Calculated properties

[r2SCAN+D3(BJ)] KGaS2 [C2/c]: calculated Eg = 3.71 eV
[DSH] KTaF6 [R-3, no. 148]: calculated Eg = 13.98 eV
[HSE06 hybrid DFT] ZrMnZn4 [F-43m]: calculated Eg = 0.00 eV
[DFT (PBEsol)] anatase HfO2, +2% uniaxial strain parallel to [001]: calculated Eg = 4.49 eV; vs measured: unstrained HfO2 (phase not stated): band gap 5.8 eV (approximate)
[r2SCAN meta-GGA] MoP2 [C2/m], -3% biaxial strain in the (001) plane: calculated Eg = 0.00 eV; vs measured: unstrained MoP2 (orthorhombic Cmc21): band gap 0 eV (metallic, no gap)
[evGW0@r2SCAN] ZnSnO3 [Amm2]: calculated Eg = 2.77 eV; vs measured: ZnSnO3 (R-3): band gap 3.7 eV (powder, optical absorption)
[DD-RSH-CAM] Na2TeI6 [P-31m, no. 162], using the Ag2TeI6 cell parameters: calculated Eg = 3.01 eV
[r2SCAN meta-GGA] TaW3 [P2/m]: calculated Eg = 0.00 eV
[DD-RSH-CAM] CaMg2N2 [P-3m1, no. 164], -1.5% uniaxial strain parallel to [0001]: calculated Eg = 3.64 eV; vs measured: unstrained CaMg2N2 (P-3m1): band gap 3.25 eV (powder, optical reflectance)
[r2SCAN+rVV10] SiP [R3m, no. 160]: calculated Eg = 0.49 eV; vs measured: SiP (Cmc21): band gap 1.71 eV
[HSE06 hybrid DFT] BaPtSe [P63/mmc], on the lattice of BaPtTe: calculated Eg = 0.00 eV
[r2SCAN meta-GGA] Ba2FeH6 [Fm-3m]: calculated Eg = 1.57 eV
[HSE06 hybrid DFT] CsRbBr2F2 [I4mm, no. 107], pressure: 4 GPa: calculated Eg = 3.84 eV
[TASK] Ga4Al2N3As3 [P-4m2, no. 115]: calculated Eg = 0.00 eV
[WC] K4Rb2Au4BrCl [I-4m2, no. 119]: calculated Eg = 0.40 eV
[DFT (PBEsol)] Bi2OSe2 [C2/m, no. 12], using the Bi2OS2 cell parameters: calculated Eg = 0.64 eV